Simulation summary

| Formula | Symmetry | Case | Functional | Remark | Result | lab value |
|---|---|---|---|---|---|---|
| Li2HCl | R-3m, No. 166 | - | r²SCAN | - | stiffness matrix element C33 67.16 GPa; stiffness matrix element C44 20.55 GPa | - |
| α-GeSe | - | two-dimensional crystal, 3-layer slab | rev-vdW-DF2 | doubtful | energy of cleavage 0.5 J m-2 | - |
| rubidium gallium fluoride (RbGaF4) | - | (100) thin film, around 7 Å in thickness, indices relative to the ordered structure's axes, outermost F exchanged for Cl | LDA | doubtful | E_vac − E_CBM 3.3 eV | - |
| gallium aluminum oxide (Ga3AlO6) | Cm, No. 8 | neutral aluminum antisite on the gallium site (site 3 of 3), 30 atoms/cell | HSE06@PBE | - | calculated largest energy gap near the Fermi level 4.593 eV; calculated highest occupied to lowest unoccupied eigenvalue gap 4.593 eV | Al0.5Ga1.5O3 (alloy, monoclinic beta, C2/m): band gap = 5.15 eV (film, XPS energy loss onset) |